rhombohedral N2Zr3 (space group No. 166), at 3 gigapascals by PET-OMat-S (machine-learned potential) → volume per atom 14.4 A^3/atom
monoclinic MoAs2 (molybdenum diarsenide) (space group No. 12), initial symmetry C2/m by DFT-PBEsol → volume per atom 16.6 A^3/atom; vs observed: MoAs2 (C2): volume 16.77 Å³/atom (diffraction)
monoclinic S5SeW2Zr (space group No. 8) by optPBE-vdW (remark: without LO-TO splitting) → highest Γ-point phonon frequency 409 cm-1
trigonal Hf2Se4Te2Zr (space group No. 156) by optB88-vdW → volume per atom 27.7 A^3/atom
In7As2Sb5 (space group R3m) by revPBE0 → theoretical band gap 0.40 eV
trigonal PdSb2Zn (space group No. 164) by SevenNet-l3i5 (machine-learned potential) → G_Hill 13.46 GPa, VRH-averaged elastic modulus E 38.00 GPa, elastic constant C11 95.13 GPa, elastic constant C12 70.41 GPa, elastic constant C13 55.63 GPa, elastic constant C33 95.80 GPa
AlGa (space group R-3m), on the lattice of MgGa by DFT-HSE06 → electronic DOS in a window of about ±0.2 eV centered on the Fermi energy 0.334 states/eV per atom, ⟨vF⟩ 15.30 10⁵ m/s
CoNbVO6 (space group P1) by DFT-HSE06 (remark: doubtful) → reciprocal of the direction-averaged inverse hole effective mass 4.561 m₀
Ag2CdS4 (space group I41/a) by DFT-r2SCAN → crystal density 5.367 g/cm³, mean distance to the closest neighbouring atom 2.428 Å, length of lattice vector a 6.806 Å, cell parameter along the c axis 12.19 Å, mean distance d_avg of the 2 nearest atoms from the S site 2.390 Å
tetragonal AgPtTi (space group No. 107), at the lattice parameters of TiNiAg by PET-OMat-S (machine-learned potential) (remark: without LO-TO splitting) → highest Γ-point phonon frequency 267 cm-1
tetragonal ordered In0.25Al0.75Sb (space group No. 115) by DFT (LDA) → conduction-band effective mass 0.15 m₀
tetragonal Ir2RuW (space group No. 119) by HSE12s → theoretical band gap 0.00 eV
monoclinic Pb5SnTe6 (space group No. 12), +1.5% (100) biaxial strain by DFT-r2SCAN (remark: without LO-TO splitting) → highest Γ-point phonon frequency 105 cm-1
ceria (CeO2), -4.5% (110) biaxial strain by SevenNet-l3i5 (machine-learned potential) → strain energy per atom 47.84 meV/atom, average in-plane normal stress (+ tensile, − compressive) -13.08 GPa
tetragonal Cl4CuGa (space group No. 82) by DFT-HSE06 → volume per atom 28.3 A^3/atom; vs observed: Cl4CuGa (P-42c): volume 24.90 Å³/atom (288 K, diffraction)
orthorhombic LaSe2 (lanthanum diselenide) (space group No. 71), +2.25% (010) biaxial strain by DFT-r2SCAN → low-frequency dielectric constant 16.8